Simulation summary

Q: What does r2SCAN+D3(BJ)-ATM give for a neutral indium vacancy (VIn) (site 4 of 8) in In$_{8}$Te$_{3}$Se$_{4}$S (P3m1) (supercell size: 48 atoms, reference: pure elements)?
A: The E$_{form}$ is 3.1 eV.

Q: What does WC give for copper substituting for zinc (CuZn) in La$_{6}$CoZn$_{2}$ (P$\bar{6}$2m) (1/6 substitution)?
A: The density of states N(E) averaged over approximately E$_{F}$ ± 0.4 eV is 1.223 states/eV per atom.

Task: estimate the vdW-DF2 result for Rh substituting for Cu (site 2 of 2) in Cu3SbS4 (Pmn21) (1 in 12).
Answer: density of states N(E) averaged over approximately E$_{F}$ ± 0.4 eV 0.414 states/eV per atom

Task: estimate the DFT-r2SCAN result for L12 Pt$_{3}$In.
Answer: average volume per atom 16 A^3/atom
Measurements on it find a volume of 15.86 Å³/atom (diffraction).